Calculated properties

Task: estimate the r2SCAN meta-GGA result for Al$_3$GaPN$_2$As in Pm.
Answer: highest Γ-point phonon frequency of the simulation cell 690.5 cm⁻¹ and enthalpy of mixing ΔH$_{mix}$ from the Pm end members GaAl$_3$N$_3$As and GaAl$_3$P$_3$As 14.73 meV per atom

Task: estimate the DFT (PBEsol) result for strontium zinc oxide (Sr$_2$ZnO$_3$) in Imm2.
Answer: min. optical phonon freq. at Γ (imag. as negative) 109.0 cm⁻¹, ⟨ε$_∞$⟩ 4.540, lattice thermal conductivity at room temperature, averaged over x, y and z 4.740 W/m·K, mean κ$_{lat}$ of the monoisotopic crystal at room temperature 4.763 W/m·K and directionally averaged long-wavelength refractive index 2.131

Task: estimate the CAM-B3LYP result for HgCdSeTe in Pm.
Answer: calculated energy gap 2.74 eV

Task: estimate the HSE06 hybrid DFT result for GaAsS4 in I-4 (at 3 GPa).
Answer: calculated min. direct gap 3.127 eV

Task: estimate the HSE06 hybrid DFT result for cesium rubidium telluride (Cs$_5$Rb$_3$Te$_4$) in Pm.
Answer: calculated energy gap 2.53 eV

Q: What does HSE06 hybrid DFT give for HgCdSTe in Cm (applied [010]–[001] shear of +2.4%)?
A: The calculated energy gap is 0.64 eV.

Q: What does r2SCAN meta-GGA give for AlCuSTe in Cc?
A: The formation energy per atom is -0.66 eV/atom.

Task: estimate the TPSSh result for Ca$_3$NF$_3$ in Pm-3m.
Answer: calculated energy gap 3.15 eV

Task: estimate the DFT (PBEsol) result for beryllium cadmium sulfide (Be$_4$CdS$_5$) in I-4m2.
Answer: formation energy per atom -0.95 eV/atom

Task: estimate the DFT (PBEsol) result for Si$_3$CSn$_2$ in Imm2 (ε$_{biax}$ = +1.5% in the (100) plane, all other strains zero) (remark: without LO-TO splitting).
Answer: highest phonon wavenumber at q = 0 (without LO–TO splitting) 491 cm⁻¹

Q: What does rVV10 give for Sn$_2$OBr$_2$ in C2/m?
A: The volume per atom is 30.5 Å3/atom.

Q: What does PET-OMat-S (machine-learned potential) give for strontium palladium arsenide (SrPd$_2$As$_2$) in I4/mmm?
A: The formation energy per atom is -0.76 eV/atom.

Task: estimate the DFT-LDA result for strontium nickel germanide (SrNi$_2$Ge) in P6$_3$/mmc.
Answer: formation energy per atom -0.46 eV/atom

Task: estimate the PBEsol+DMFT result for the Cr-W-Ni compound Cr$_2$WNi$_9$ in P-3m1.
Answer: calculated energy gap 0.00 eV

Task: estimate the HSE06 hybrid DFT result for scandium indium nitride (ScIn$_3$N$_4$) in P-43m.
Answer: calculated energy gap 2.09 eV

Q: What does HSE06 hybrid DFT give for C15 Pt$_2$La?
A: The calculated energy gap is 0.00 eV.
Experimentally, it has a band gap of 0 eV (a metal, no gap).

Task: estimate the PET-OMAD-S (machine-learned potential) result for the Zn-Pd-In compound ZnPd$_2$In in Fm-3m.
Answer: min. optical phonon freq. at Γ (imag. as negative) 115.2 cm⁻¹

Task: estimate the HISS result for B3PAsSb in P3m1.
Answer: calculated min. direct gap 2.586 eV

Q: What does AM05 give for WRh3 in Pm-3m (remark: without LO-TO splitting)?
A: The highest phonon wavenumber at q = 0 (without LO–TO splitting) is 229 cm⁻¹.

Q: What does r²SCAN+D4 give for AcCsTeSe in R3m ([11-20] axis strained uniaxially by +1%)?
A: The min. optical phonon freq. at Γ (imag. as negative) is 47.03 cm⁻¹, the ⟨ε$_∞$⟩ is 4.797 and the directionally averaged long-wavelength refractive index is 2.190.

Task: estimate the DFT (PBEsol) result for K2ThSnSe4 in P2/m.
Answer: Θ$_D$ (elastic) 209.8 K

Q: What does HSE06 hybrid DFT give for Ti3WN2 in Imma (remark: without LO-TO splitting)?
A: The highest phonon wavenumber at q = 0 (without LO–TO splitting) is 695 cm⁻¹.

Q: What does r2SCAN meta-GGA give for SnHfO3 in P21/m (remark: without LO-TO splitting)?
A: The highest phonon wavenumber at q = 0 (without LO–TO splitting) is 684 cm⁻¹.

Task: estimate the r2SCAN meta-GGA result for the Hf-Zn compound HfZn$_3$ in P4/mmm.
Answer: volume per atom 15.8 Å3/atom

Q: What does DFT (PBEsol) give for Zn$_5$BeS$_3$Te$_3$ in P3m1 (remark: doubtful: the gap is so narrow that the bands may be inverted)?
A: The hole effective mass m$_h$* harmonically averaged over directions is 0.268 m_0.

Task: estimate the HISS result for Ru$_4$GeSi$_3$ in R3 (at a pressure of 4 GPa).
Answer: calculated min. direct gap 1.058 eV

Q: What does PET-OMat-S (machine-learned potential) give for Mg2Cd2S3Te in Cmmm?
A: The volume per atom is 21.7 Å3/atom.

Q: What does r2SCAN meta-GGA give for magnesium metasilicate in Ibam (applied [001]–[010] shear of +2.25%)?
A: The calculated energy gap is 4.97 eV.
In experiments on unstrained MgSiO3 (enstatite, Pbca), the band gap is 8.8 eV (300 K, normal-incidence specular reflectance).

Task: estimate the r2SCAN meta-GGA result for lithium silver gold selenide (Li$_4$AgAu$_3$Se$_4$) in C2/m (remark: doubtful: it relaxed to a cell whose proportions differ from the given one's by over 8%; without LO-TO splitting).
Answer: highest phonon wavenumber at q = 0 (without LO–TO splitting) 377 cm⁻¹

Task: estimate the PET-MAD-S 1.6+D3(BJ) (machine-learned potential) result for NaLiCdSnTe4 in I-4.
Answer: formation energy per atom -0.66 eV/atom

Q: What does r2SCAN meta-GGA give for barium lanthanum tantalum oxide (Ba$_2$LaTaO$_6$) in R-3 ([1-100] axis strained uniaxially by +1.6%)?
A: The volume per atom is 16.2 Å3/atom.

Q: What does r2SCAN meta-GGA give for Al$_3$As$_2$Sb in P3m1 (at a pressure of 4 GPa)?
A: The lattice parameter a is 4.046 Å, the c-axis lattice parameter is 20.07 Å, the mass density is 4.115 g/cm³, the avg. NN distance r$_{NN}$ is 2.464 Å, the min. Sb–1NN distance is 2.554 Å and the maximum distance from Sb to its first-shell neighbors is 2.620 Å.